DFT results

- HgZn8 [I4/mmm]: DFT (LDA) DOS near EF (about ±0.2 eV) 0.319 states/eV per atom
- ZrMo3C4 [I4/mmm]: DFT-PBEsol minimum optical phonon frequency ω_min at the Γ point (imaginary modes negative) 94.90 cm-1
- LaTi2Ga4 [I4/mmm, tetragonal]: SOGGA DOS near EF (about ±0.2 eV) 0.870 states/eV per atom
- MgCu2SiS3Se [Cm, monoclinic]: SevenNet-0 (machine-learned potential) (remark: without LO-TO splitting) highest-frequency Γ mode without LO–TO splitting 444 cm-1
- Ti3Mo2Si2C7 [R3m], -2.25% biaxial strain in the (0001) plane, other dimensions held: DFT-r2SCAN minimum optical phonon frequency ω_min at the Γ point (imaginary modes negative) 20.17 cm-1
- Si7C [I-42m, tetragonal], under an applied pressure of 5 GPa: DFT-HSE06 theoretical smallest direct gap 0.935 eV
- Sc6Bi2SbS3 [C2/m], +0.8% uniaxial strain along [010]: DFT-r2SCAN maximum first-shell bond length around antimony 2.917 Å, average transverse strain -0.203 %
- SrLi2SiTe4 [I-42m, tetragonal], ε_biax = +1.6% in the (001) plane: DFT-HSE06 a 7.573 Å, lattice constant c 8.490 Å, crystal density 4.365 g/cm^3, ⟨dNN⟩ 2.715 Å, shortest Sr–X distance (X in the first shell) 3.496 Å, maximum first-shell bond length around strontium 3.583 Å
- BeZnSnPbBi4 [I-4]: PET-OMat-S (machine-learned potential) formation energy per atom 0.18 eV atom⁻¹
- Bi2Sn3As6 [R3m, rhombohedral]: DFT-r2SCAN mean atomic volume 25.4 A^3/atom
- Hf3InN [Pm-3m, cubic]: DFT-HSE06 theoretical VBM–CBM gap 0.00 eV
- Pb2SeTe [R-3m], -3% biaxial strain in the (0001) plane: CHGNet 0.3.0 (machine-learned potential) mean atomic volume 32.2 A^3/atom
- Ga2Al2In3P7 [Imm2, orthorhombic]: DFT-r2SCAN minimum optical phonon frequency ω_min at the Γ point (imaginary modes negative) 55.46 cm-1
- ScRhNiCd [F-43m, cubic]: DFT-HSE06 DOS near EF (about ±0.2 eV) 0.484 states/eV per atom, mean magnitude of the group velocity on the Fermi surface 4.132 10⁵ m/s
- TaAlSeCl4 [C2]: DFT-PBEsol theoretical smallest direct gap 0.725 eV
- B1 SrS: DFT-r2SCAN mean high-frequency relative permittivity 4.270, direction-averaged n(0) 2.067, extraordinary minus ordinary refractive index 0.000; vs measured: electronic permittivity 4.36 (rock-salt), refractive index 2.107 (at 589 nm, tabulated sodium D-line value)
- SrAu2Si2 [I4/mmm, tetragonal]: DFT-HSE06 minimum optical phonon frequency ω_min at the Γ point (imaginary modes negative) 47.19 cm-1
- In4NAs3 [P3m1, trigonal]: DFT-r2SCAN mean atomic volume 25.0 A^3/atom
- RuCoAl2 [Fm-3m, cubic]: r2SCAN+rVV10 DOS near EF (about ±0.2 eV) 0.412 states/eV per atom, mean magnitude of the group velocity on the Fermi surface 5.878 10⁵ m/s, directionally averaged bare plasma frequency 5.970 eV, ρ0λ averaged over transport directions 10.41 10⁻¹⁶ Ω m²
- Sr6Te2S3Se [C2, monoclinic]: DFT-r2SCAN minimum optical phonon frequency ω_min at the Γ point (imaginary modes negative) 70.84 cm-1, mean high-frequency relative permittivity 4.745, direction-averaged n(0) 2.178
- Al4N3P [Cm, monoclinic]: PET-OMAD-S (machine-learned potential) mean atomic volume 12.6 A^3/atom
- SnReS4 [Cm, monoclinic]: r2SCAN+rVV10 mean distance d_avg of the 6 nearest atoms from the Re site 2.396 Å
- MgAu5 [P-62m, hexagonal]: DFT-r2SCAN DOS near EF (about ±0.2 eV) 0.264 states/eV per atom
- TiAl7 [Fm-3m]: DFT-HSE06 (remark: doubtful: it includes the strain energy of another functional's geometry) formation energy per atom -0.14 eV atom⁻¹